DFT results

Q: What does r²SCAN+D3(BJ) give for ordered HfSnS1.5Se2.5 in Pm, #6?
A: The cell length a is 6.550 Å, the length of lattice vector b is 3.711 Å and the c lattice constant is 12.26 Å.

Q: What does PBE0@PBE give for CsCl-type KI(110) surface (12.3 Å thick film)?
A: The theoretical lowest direct band-gap energy E_dir is 4.686 eV.
When bulk KI (Fm-3m) is measured, the band gap is 6.1 eV.

Task: estimate the DFT (r2SCAN) result for the (11-20) surface of SnGe in P63mc (4.3 Å film, hydrogen-capped).
Answer: electron affinity 2.81 eV

Task: estimate the DFT (r2SCAN) result for V_Al (q = 0) in RuAl2B6 in R-3m, #166 (periodic cell with 36 atoms).
Answer: density of electronic states g(E) within roughly 0.4 eV on either side of the Fermi level 0.223 states/eV per atom

Q: What does DFT-LDA give for a (11-20) film of LiPt (about 8 Å thick, with In for the outermost Li)?
A: The theoretical Eg is 0.00 eV.

Q: What does DFT (PBEsol) give for ordered Rb0.5Na0.5 in Pm-3m, #221?
A: The density is 1.538 g/cm³, the mean NN distance is 4.237 Å, the Rb–neighbour distance averaged over the 8 closest atoms is 4.237 Å and the Na–neighbour distance averaged over the 8 closest atoms is 4.237 Å.

Task: estimate the DFT (PBEsol) result for the (110) surface of ScInN2 in P4/mmm (6.8 Å film).
Answer: γ_surf 1.06 J/m2

Task: estimate the HSE06@PBE result for a sheet of HfZrSe4 in C2/m (2 layers).
Answer: theoretical Eg 1.10 eV

Q: What does PW91 give for a neutral F vacancy (site 2 of 3) in Mg3FeF8 in Cmmm (24-atom cell, from the pure elements) (remark: doubtful: it includes the strain energy of another functional's geometry)?
A: The E_f is 6.50 eV.

Task: estimate the rSCAN result for Ga3AsSb2(100) surface in I-4m2, #119 (4.2 Å thick film) (remark: doubtful: it includes the strain energy of another functional's geometry).
Answer: γ_surf 0.47 J/m2

Task: estimate the DFT (PBEsol) result for Na9SbP2 in Immm, #71 (remark: doubtful).
Answer: direction-averaged hole mass mh (harmonic mean) 0.198 m₀

Task: estimate the PBEsol+D3 result for ordered Ga0.5Al0.5N(100) surface in Pmn21, #31 (9.5 Å thick film).
Answer: theoretical lowest direct band-gap energy E_dir 2.335 eV

Task: estimate the PBEsol+D3(BJ) result for InGa4AlN6 in P3 (remark: doubtful: it includes the strain energy of another functional's geometry).
Answer: enthalpy of formation -0.65 eV/atom

Task: estimate the SevenNet-0+D3(BJ) (machine-learned potential) result for zincblende InP(110) surface in F-43m, #216 (16.6 Å thick film).
Answer: γ_surf 0.75 J/m2
When it is measured, the surface energy is 0.86 J/m² ((110) face, fracture surface energy).

Q: What does SevenNet-l3i5 (machine-learned potential) give for Nb_W in ordered TaW0.5Mo0.5N2 in P-6m2, #187 (1/4 substitution)?
A: The substitutional energy is -2.08 eV.

Task: estimate the PET-OMAD-S (machine-learned potential) result for a neutral P-on-As antisite in NbAsP in C2/m (36-atom cell, from the pure elements).
Answer: E_f -0.27 eV

Q: What does DFT (PBEsol) give for ordered In0.5Al0.5P0.5As0.5(11-20) surface in P3m1, #156 (4.1 Å thick film)?
A: The electron affinity is 3.76 eV.

Q: What does PW91 give for W2CuAl5 in Cmmm, #65 ((110) biaxial strain, ε∥ = +1.6%)?
A: The density of electronic states g(E) within roughly 0.4 eV on either side of the Fermi level is 0.181 states/eV per atom.

Q: What does DFT (PBE) give for D023 HfAl3?
A: The density of electronic states g(E) within roughly 0.4 eV on either side of the Fermi level is 0.277 states/eV per atom.

Q: What does DFT (PBE) give for Hf2Au(001) surface in I4/mmm, #139 (5.9 Å thick film)?
A: The mean NN distance is 2.926 Å, the distance between the top and bottom atomic planes of the slab is 3.629 Å and the shortest interatomic distance is 2.926 Å.

Q: What does PW91 give for NiAs2(111) surface in Fm-3m, #225 (6.7 Å thick film) (remark: doubtful)?
A: The density of electronic states g(E) within roughly 0.2 eV on either side of the Fermi level is 0.313 states/eV per atom.

Task: estimate the DFT (PBEsol) result for K4PtNi(11-20) surface in R-3m, #166 (5.3 Å thick film) (remark: doubtful: the smearing may have much effect on the result).
Answer: total magnetic moment per atom 0.01 Bohr magnetons per atom

Q: What does DFT (PBE) give for a neutral O vacancy in rutile VO2 in P42/mnm (24-atom cell)?
A: The density of electronic states g(E) within roughly 0.4 eV on either side of the Fermi level is 0.513 states/eV per atom, the spin polarization P close to the Fermi level is 63.70 %, the total magnetic moment per cell is 8.803 μB and the maximum site-projected spin moment is 1.335 μB.

Task: estimate the SevenNet-0 (machine-learned potential) result for TlInBi2 in Pmma, #51.
Answer: volume 32.1 Å3/atom